DFT results

compound  space group  system  measured  theory  result
Mg1 P4 Si2 Zn1  I-4, No. 82  -  -  HSEsol  computed band gap 1.89 eV
Cu1 In3 P2 S2  P-4m2, No. 115  -  -  r2SCAN+rVV10  density 4.78 g/cm³; energy above competing phases 15 meV/atom; cohesive energy 3.64 eV/atom
Mg3 S2 Se1  Cc, No. 9  -  -  derived from AMSET without the carriers' screening of phonons (r2SCAN's bands fitted to HSE06's, with spin-orbit coupling), and from the phonons' Boltzmann equation (r2SCAN)  peak figure of merit with holes at 900 K for the lattice scaled from 300 K 0.075
Hf1 O4 W1  I4<sub>1</sub>/amd, No. 141  -  -  r2SCAN+U  volume 10.5 Å³/atom
Rh1 Si1 Y2  Amm2, No. 38  -  -  DFT (r2SCAN)  spread of the superconducting gap over the Fermi surface in r2SCAN, with any correction for spin-orbit coupling 51 %; London penetration depth without defects in r2SCAN, with any correction for spin-orbit coupling 84 nm; coherence length without defects in r2SCAN, with any correction for spin-orbit coupling 249 nm; product of λ and the phonons' mean square energy in r2SCAN, with any correction for spin-orbit coupling 131 meV²; logarithmic mean energy of the phonons that couple in r2SCAN, with any correction for spin-orbit coupling 11.4 meV
Ag1 Cd2 In1 Se4(001) surface  I-42m, No. 121  -  -  r2SCAN+rVV10  surface energy 0.54 J/m2
I-Cu<sub>2</sub>WSe<sub>4</sub>(001) surface  -  -  -  r2SCAN+rVV10  ionization potential 5.43 eV
defect chalcopyrite ZnGa<sub>2</sub>S<sub>4</sub>  -  -  -  Boltzmann equation in r2SCAN  share of the lattice thermal conductivity that is tunnelling between modes at 300 K by the Boltzmann equation in r2SCAN 0.45 %; ratio of the best direction's lattice thermal conductivity to the worst's at 300 K by the Boltzmann equation in r2SCAN 1.34; lattice thermal conductivity in its worst direction at 300 K by the Boltzmann equation in r2SCAN 13.70 W/(m K); mean width of the phonons, as a share of their frequency, at 300 K by the Boltzmann equation in r2SCAN 0.85 %; mean lattice thermal conductivity in r2SCAN at 300 K 15.2 W/(m K)
Ca1 Ru2 Si2  I4/mmm, No. 139  -  -  DFT (r2SCAN)  density 5.88 g/cm³; energy above competing phases -90 meV/atom; cohesive energy 5.59 eV/atom; states at Fermi level 0.29 per eV per atom
Al1 Pt1 Sc1  P-62m, No. 189  -  -  DFT (r2SCAN)  magnetic moment 0.00 μB/atom
Al2 In1 N3  P6<sub>3</sub>mc, No. 186  -  -  DFT (r2SCAN)  density 4.84 g/cm³; energy above competing phases 115 meV/atom; cohesive energy 5.00 eV/atom
Ba2 Hf1 O6 Ti1  P4/mmm, No. 123  -  -  HSE06 with independent particles, at long wavelengths  long-wave birefringence by independent particles on HSE06's bands 0.007; long-wave refractive index by independent particles on HSE06's bands 2.10
In4 P1 S3  I4/mmm, No. 139  -  -  DFT (PBEsol)  logarithmic mean energy of the phonons that couple 16.9 meV; London penetration depth without defects 41 nm; coherence length without defects 173 nm; spread of the superconducting gap over the Fermi surface 39 %; product of λ and the phonons' mean square energy 249 meV²
Ag2CdSnS4  Pmn21  -  -  DFT (r2SCAN)  magnetic moment 0.00 μB/atom
H4 N12 P6 Sr1  Cmce, No. 64  -  -  r2SCAN+rVV10  magnetic moment 0.00 μB/atom
As2 Ca1 Zr1  R-3m, No. 166  -  -  isotropic Eliashberg theory in r2SCAN  superconducting temperature by isotropic Eliashberg theory in r2SCAN, with any correction for spin-orbit coupling 0.0 K
SrTa6O16  Amm2  start: r²SCAN  -  GW (G0W0@r2SCAN)  computed band gap 4.19 eV
ReO3-type ScF<sub>3</sub>  -  -  -  hybrid DFT (HSE06)  computed least direct gap 9.32 eV
In1 Nb4 Ti1  Cmmm, No. 65  -  -  DFT (r2SCAN)  root-mean-square Fermi velocity 4.03 10⁵ m/s; plasma frequency along a 3.60 eV; plasma frequency along b 3.11 eV; plasma frequency along c 5.19 eV
orthorhombic Sr<sub>2</sub>Ge  Pnma, No. 62  -  -  G0W0 with spin-orbit coupling  computed band gap 0.95 eV
chalcopyrite ZnSiP<sub>2</sub>  I-42d, No. 122  -  highest zone-centre phonon 494 cm⁻¹ (optical phonon spectroscopy)  DFT (r2SCAN)  least Grüneisen parameter of a zone-centre line above 50 cm⁻¹ -0.51; highest zone-centre line's Grüneisen parameter 1.33; highest zone-centre line's slope with pressure 6.95 cm⁻¹ per GPa; highest vibration at Γ, without the longitudinal shift 489 cm⁻¹; highest Raman-active line's slope with pressure 6.95 cm⁻¹ per GPa; bulk modulus under hydrostatic pressure 94 GPa
Al2 C1 S1  P-3m1, No. 164  -  -  DD-r2SCANH  computed band gap 3.97 eV
Al1 Cu1 Hg2 S4  I-4, No. 82  -  -  r2SCAN, quasi-harmonic to first order  mean linear thermal expansion at 300 K by r2SCAN 7.6 10⁻⁶/K; mean linear thermal expansion from 300 to 1000 K by r2SCAN 8.5 10⁻⁶/K; mean Grüneisen parameter at 300 K by r2SCAN 0.929; thermal pressure coefficient at 300 K by r2SCAN 1.59 MPa/K
ZrMoN  P4/nmm  -  -  DFT (r2SCAN)  spread of the superconducting gap over the Fermi surface in r2SCAN, with any correction for spin-orbit coupling 75 %; London penetration depth without defects in r2SCAN, with any correction for spin-orbit coupling 48 nm; coherence length without defects in r2SCAN, with any correction for spin-orbit coupling 329 nm; product of λ and the phonons' mean square energy in r2SCAN, with any correction for spin-orbit coupling 613 meV²; logarithmic mean energy of the phonons that couple in r2SCAN, with any correction for spin-orbit coupling 28.2 meV
AuAlSiO4  R3c  -  -  TASK  computed excess of the least direct gap over the band gap in TASK 0.00 eV
N1 Sc3 Tl1  Pm-3m, No. 221  -  -  r2SCAN, from the Fermi surface  mean plasma frequency 2.92 eV
Cd5 O1 S4  I-4, No. 82  -  -  DFT (r2SCAN)  shear modulus 17 GPa; Young's modulus 47 GPa
SrGa2(SeO3)4  P-1  -  -  DFT (r2SCAN)  lattice thermal conductivity in its best direction at 300 K by the Boltzmann equation in r2SCAN 3.11 W/(m K)
Hf2AuAl3  R-3m  -  -  vdW-DF-cx  computed band gap 0.00 eV
MgCd2O3  Cmcm  -  -  hybrid DFT (HSE06)  computed least direct gap 2.53 eV; computed band gap with spin-orbit coupling 1.69 eV; density 5.91 g/cm³; energy above competing phases 60 meV/atom
Cd1 Mn1  Pm-3m, No. 221  -  -  r2SCAN+DMFT at 600 K with a fixed double counting  resistivity's change with a tenth of the assumed scattering rate 1 %; paramagnet's power factor at 600 K by DMFT 6.0 μW/(cm K²); paramagnet's electronic thermal conductivity at 600 K by DMFT 8.7 W/(m K)
N4 Sc3 Ti1  Cmmm, No. 65  -  -  DFT (r2SCAN)  resistivity times mean free path 16.1 10⁻¹⁶ Ω m²; resistivity times mean free path, along the best axis 15.5 10⁻¹⁶ Ω m²; resistivity times mean free path, along the worst axis 16.9 10⁻¹⁶ Ω m²; spin polarisation of the current, negative for the minority spin 0.00 %